[r2SCAN+rVV10] barium strontium arsenide BaSrAs in P2_1/m, No. 11: V/N = 48.3 Å³ per atom
[r²SCAN] silver palladium fluoride AgPdF4 in P2_1/c, No. 14: V/N = 13.5 Å³ per atom
[r²SCAN] Lu-Rh compound LuRh3 in Pm-3m, No. 221: V/N = 15.7 Å³ per atom
[r2SCAN+U] NiO9P3 in Pbcm, No. 57: V/N = 14.2 Å³ per atom
[r²SCAN] titanium gallium arsenide Ti5Ga2As2 in Cmce, No. 64: V/N = 16.4 Å³ per atom
[r2SCAN+U] mercury cobalt neptunium oxide HgCoNpO6 in P-31c, No. 163: V/N = 12.7 Å³ per atom
[r²SCAN] nickel tin antimonide Ni2SnSb in P-6m2, No. 187: V/N = 17.0 Å³ per atom
[r²SCAN] ThCo2Sn2 in P4/nmm: V/N = 19.9 Å³ per atom
[r²SCAN] SSb2W in C2/m, No. 12: V/N = 24.3 Å³ per atom
[r2SCAN+rVV10] Ba-Sr-Rh-Cu compound BaSrRhCu in R3m, No. 160: V/N = 32.4 Å³ per atom
[r²SCAN] Co3Si in Cmcm: V/N = 10.5 Å³ per atom
[r2SCAN+rVV10] magnesium antimonide Mg3Sb2 in C2/m, No. 12: V/N = 27.0 Å³ per atom [lab value: Mg3Sb2 (P-3m1): volume 26.18 Å³/atom (diffraction)]
[r²SCAN] magnesium zirconium titanium carbide MgZr2TiC in P4/mmm, No. 123: V/N = 18.0 Å³ per atom
[r²SCAN] tungsten iron carbide W4Fe2C in Fd-3m, No. 227: V/N = 13.0 Å³ per atom
[r2SCAN+U+rVV10] FFeO in Pmmn, No. 59: V/N = 11.0 Å³ per atom
[r²SCAN] MgHf in Pmmn: V/N = 22.3 Å³ per atom
[r2SCAN+U] magnesium iron tantalum oxide Mg2FeTaO6 in R3, No. 146: V/N = 10.6 Å³ per atom
[r²SCAN] LaScPd4 in Cmcm: V/N = 19.1 Å³ per atom
[r2SCAN+U] bismuth copper titanium oxide Bi2Cu9Ti12O36 in P-3, No. 147: V/N = 10.4 Å³ per atom
[r²SCAN] Ti-Ta-Zn compound Ti2TaZn in P4/mmm, No. 123: V/N = 16.7 Å³ per atom
[r²SCAN] Ni-Cu-Sn compound Ni4CuSn in C2/m, No. 12: V/N = 12.0 Å³ per atom
[r2SCAN+rVV10] TlNdMgCl6 in P-31c: V/N = 30.1 Å³ per atom
[r²SCAN] Rh-Zn-Al compound Rh2ZnAl in P4/mmm, No. 123: V/N = 13.2 Å³ per atom
[r²SCAN] yttrium palladium zinc silicide Y2Pd4ZnSi3 in P-4m2, No. 115: V/N = 17.3 Å³ per atom
[r²SCAN] Ba-Sr-Sn compound BaSrSn in Pnma, No. 62: V/N = 41.1 Å³ per atom
[r2SCAN+rVV10] C8H17N3O4S2 in P2_1, No. 4: V/N = 9.0 Å³ per atom
[r²SCAN] LiCrUSe4 in Imma: V/N = 24.8 Å³ per atom
[r²SCAN] Ba-Hg compound BaHg6 in Pnma, No. 62: V/N = 27.8 Å³ per atom
[r²SCAN] scandium zirconium tantalum carbide ScZrTa2C4 in I4/mmm, No. 139: V/N = 11.8 Å³ per atom
[r²SCAN] zirconium gold antimonide Zr2AuSb3 in P-4m2, No. 115: V/N = 23.1 Å³ per atom
[r²SCAN] Ba-Pd-Ag compound Ba7Pd2Ag2 in Imm2, No. 44: V/N = 40.0 Å³ per atom
[r²SCAN] L21 Au2DyIn: V/N = 20.8 Å³ per atom [lab value: volume 20.40 Å³/atom (diffraction)]